DFT results

- RbY2ThO2N2 (R-3m): r2SCAN+rVV10 V/N 16.4 Å³ per atom
- alpha-vanadium(IV) oxide sulfate: r2SCAN+U+rVV10 V/N 10.7 Å³ per atom [measured: volume = 11.48 Å³/atom (diffraction)]
- PbSi23 (P3m1): DFT-r2SCAN V/N 20.8 Å³ per atom
- Be2Ge3As2Te (P-4m2): r2SCAN+rVV10 V/N 21.0 Å³ per atom